Calculated properties

| crystal | symmetry | system | expt. | functional | remark | result |
|---|---|---|---|---|---|---|
| NiY2Ge3 | No. 191 | +3% equibiaxial strain in (11-20) | - | DFT-PBEsol | - | density of states within about 0.4 eV of the Fermi level 0.403 states/eV per atom; energy relative to the unstrained cell 18.63 meV/atom; mean in-plane stress, positive in tension 5.070 GPa |
| calcium zirconate (CaZrO3) | No. 38 | - | CaZrO3 (Pnma): formation enthalpy = -1766.9 kJ/mol (298 K) | DFT-PBEsol | - | formation energy -3.27 eV per atom |
| FeMnV | No. 129 | - | - | MACE-MPA-0 (machine-learned potential) | - | volume 12.1 Å³ per atom |
| Ti2PtSiGe | Cmmm | - | - | DFT-PBEsol | - | energy relative to the Pmc21 order 5.388 meV/atom |
| Al5Co4Ta | No. 123 | +1% equibiaxial strain in (001) | - | HISS | - | volume 12.1 Å³ per atom |
| La4GeAsTe2 | No. 10 | ε_biax = +1% in the (010) plane, all other strains zero | - | DFT-r2SCAN | - | density of states within about 0.2 eV of the Fermi level 0.336 states/eV per atom; energy relative to the unstrained cell 2.816 meV/atom; mean in-plane stress, positive in tension 1.343 GPa |
| WRb2ClI2Br3 | No. 42 | uniaxial [100] strain of +1%, laterally clamped | - | r2SCAN+SOC | - | density of states within about 0.2 eV of the Fermi level 0.952 states/eV per atom |
| Ti5Cd3 | Cmmm | - | - | DFT-HSE06 | without LO-TO splitting | highest zone-center phonon 250 cm⁻¹ |
| GaCe | No. 63 | - | a = 4.473, b = 11.339, c = 4.201 Å (on the paper's own axes) | DFT-PBEsol | - | lattice constant a 4.292 Å; lattice constant b 11.03 Å; lattice constant c 4.073 Å; density 7.229 g/cm³; mean distance to the nearest neighbour 2.824 Å |
| TaNbB3 | Amm2 | - | - | AM05 | - | density of states within about 0.2 eV of the Fermi level 0.261 states/eV per atom |
| Ni4La4Ge2AsP | No. 44 | - | - | DFT-PBEsol | - | density of states within about 0.4 eV of the Fermi level 0.707 states/eV per atom |
| Zn3Ga2RuLu3 | No. 189 | - | - | r2SCAN+SOC | - | calculated band gap 0.00 eV |